First-principles data

Compound	Space group	System	Functional	Remark	Result	experiment
Na₂CsNbO₄	I-42m	-1% isotropic strain within the (001) plane	BLYP+D3(BJ)	without LO-TO splitting	highest zone-center phonon 790 cm-1	-
InNiF₆	R-3	uniaxial strain ε = +3% along [0001]	r2SCAN	without LO-TO splitting	highest zone-center phonon 591 cm-1	-
Pt6GaSb	Fm-3m	-	PBEsol	-	formation energy -0.31 eV/atom	-
PtAl₃	P2₁/m	-	HSE06	doubtful: the k-mesh, or the interpolation on it, may be too coarse	density of states within about 0.2 eV of the Fermi level 0.247 states/eV per atom	-
ordered In₀.₅Al₀.₅N	P3m1	under 2.5 GPa pressure	WC	-	calculated smallest direct gap 0.971 eV	In0.5Al0.5N (alloy, wurtzite, P63mc): optical gap = 2.56 eV (film, sputtered on sapphire, degenerate n-type 10^20-10^21 cm-3, Burstein-Moss shifted)
rock-salt AlN	-	-	B1WC	-	calculated smallest direct gap 7.374 eV	AlN (F-43m): smallest direct gap = 5.93 eV (film, spectroscopic ellipsometry)
YPdSi₂	R-3m	-	HSE06	doubtful: it includes the strain energy of another functional's geometry	formation energy -0.87 eV/atom	-
Pd₁₀ZnIn	C2/m	-	LDA	doubtful: it includes the strain energy of another functional's geometry	formation energy -0.24 eV/atom	-
PtZnF₆	R-3	-	r2SCAN	-	volume 12.3 Å³/atom	volume = 12.37 Å³/atom (diffraction)
Cs₂Hg₃Pb₂S₈	P-1	-	PBEsol	-	hole mass (harmonic mean over directions) 1.035 m_e; shear modulus (Hill average) 7.69 GPa; Young's modulus (Hill average) 20.03 GPa; Poisson's ratio (Hill average) 0.302; longitudinal speed of sound in a polycrystal 2.160 km/s	-
ordered In₀.₅Ga₀.₅F₃	R-3	-	RS-DDH+SOC	-	calculated smallest direct gap 9.854 eV	-
MgAl₂O₄ spinel	Fd-3m	-2.4% isotropic strain within the (111) plane	PBEsol	-	volume 9.2 Å³/atom	unstrained MgAl2O4 (Fd-3m): volume = 9.45 Å³/atom (diffraction)
Ca₄As₂ClBr	P2/m	-	SevenNet-l3i5 (machine-learned potential)	without LO-TO splitting	highest zone-center phonon 232 cm-1	-
NbVMo₂	F-43m	-	r2SCAN	-	density 8.975 g/cm³; mean distance to the nearest neighbour 2.722 Å; lattice constant a 6.287 Å; mean distance from the V site to its 8 nearest neighbours 2.722 Å	-
TiPdAl	P6₃/mmc	-	vdW-DF3-opt1	-	density of states within about 0.2 eV of the Fermi level 0.741 states/eV per atom	-
BaAgO₂	Cmcm	-	mBEEF	-	density of states within about 0.2 eV of the Fermi level 0.737 states/eV per atom	-
Zr₃Rh₂NiGa₃	P-62m	-	HISS	-	volume 16.2 Å³/atom	-
BeMg₃Te₄	Cm	-	HSE06+BSE	-	refractive index at 589 nm with excitons 2.811	-
Rb2InBiBr6	R3	-	PBEsol	-	elastic Debye temperature 105.7 K	-
MoAlO4	Cmmm	-	r2SCAN	-	formation energy -2.56 eV/atom	-
Ba₂SrLa₃Ca₆	I4mm	+1.5% isotropic strain within the (110) plane	HISS	-	volume 48.7 Å³/atom	-
Sb₂CrO₂S₃	I4/mmm	-	SevenNet-0 (machine-learned potential)	-	volume 16.3 Å³/atom	-
Sn₄S₂SeTe	C2/m	-	PBEsol	-	volume 26.0 Å³/atom	-
SrP	Immm	-	r2SCAN	-	calculated band gap 0.44 eV	-
HfZr₃STe₇	P3m1	-	HSE06	-	density of states within about 0.4 eV of the Fermi level 0.170 states/eV per atom	-
Mg₄Zn₂S₃Se₃	P3m1	-	PBEsol	-	hole mass (harmonic mean over directions) 0.525 m_e; shear modulus (Hill average) 18.73 GPa; Young's modulus (Hill average) 50.65 GPa; elastic constant C11 84.07 GPa; elastic constant C12 45.57 GPa	-
CsAg₂RhF₆	R-3	uniaxial strain ε = +1.6% along [11-20]	r2SCAN	-	energy relative to the unstrained cell 0.405 meV/atom; uniaxial stress, positive in tension 0.464 GPa	-
HgZn₇S₄Se₄	P3m1	-	PBEsol	-	calculated band gap 0.30 eV	-
Ti4MoWAl6	C2/m	-	PET-OMAD-S (machine-learned potential)	-	formation energy -0.31 eV/atom	-
KCdIrH6	F-43m	-	PET-MAD-S 1.6 (machine-learned potential)	-	volume 10.8 Å³/atom	-
NbMo₂Se₂Te₄	P3m1	-3% isotropic strain within the (0001) plane	HISS+SOC	-	calculated band gap 0.00 eV	-
AlVO₄	F-43m	+1% isotropic strain within the (001) plane	HSE06	-	volume 20.8 Å³/atom	-